Calculated properties

Q: What does evGW@r2SCAN give for Rb2CuAuC4 [Pmmm] (at 1.5 GPa)?
A: The calculated band gap is 3.50 eV.

Task: estimate the HSE06 result for WP2 [C2/m] (+3% biaxial strain in the (100) plane, other dimensions held).
Answer: calculated band gap 0.00 eV
Experiment gives unstrained WP2 (Cmc21) a band gap of 0 eV (a metal, no gap).

Q: What does HSE06 give for Ag2 Hg1 S3 Se1 Si1 [Cm]?
A: The calculated band gap is 1.35 eV.

Task: estimate the r2SCAN0 result for CdMg4SSe4 [Imm2].
Answer: calculated band gap 4.10 eV

Task: estimate the LDA result for Al6 N5 P1 [P31m] (-1.2% biaxial strain in the (0001) plane).
Answer: calculated band gap 3.29 eV

Task: estimate the QSGW result for Hg3As2BrCl [P1].
Answer: calculated band gap 1.72 eV

Q: What does HSE06 give for calcium cobalt platinum oxide (CaCoPtO6) [P312] (remark: doubtful: the run may have ended in a false, metastable or unconverged electronic or spin state)?
A: The calculated band gap is 0.00 eV.

Task: estimate the TASK result for scandium sulfide (Sc2S3) [R-3].
Answer: calculated band gap 2.32 eV
Measurements on Sc2S3 (Fddd) find a band gap of 2.53 eV (powder, diffuse reflection spectroscopy).

Task: estimate the HSE06 result for ordered Sn0.6Si0.3Ge0.1 [R3m] (at 4.5 GPa).
Answer: calculated band gap 0.31 eV

Q: What does r2SCANh give for ordered Sn0.5Si0.5O2 [Cmmm] (+4.5% shear strain between [001] and [010])?
A: The calculated band gap is 3.91 eV.

Task: estimate the LDA result for B1 Mg3 N3 [P4/mmm] (-2% biaxial strain in the (001) plane).
Answer: calculated band gap 0.50 eV

Task: estimate the SCAN result for As2 Br2 S1 Se1 [Pm].
Answer: calculated band gap 1.28 eV

Task: estimate the TM result for chalcopyrite CuGaSe2 (+2.25% biaxial strain in the (110) plane, other dimensions held).
Answer: calculated band gap 0.24 eV
Experiment gives unstrained CuGaSe2 (chalcopyrite, I-42d) a band gap of 1.63 eV (298 K, one of two listed values).

Task: estimate the PBEsol+SOC result for CrTiCoSi [F-43m].
Answer: calculated band gap 0.00 eV

Task: estimate the GAM result for TiTaGaC [P-3m1] (-3% biaxial strain in the (0001) plane).
Answer: calculated band gap 0.00 eV

Q: What does PBEsol give for PdPtF6 [R-3] (-0.5% uniaxial strain along [0001])?
A: The calculated band gap is 0.00 eV.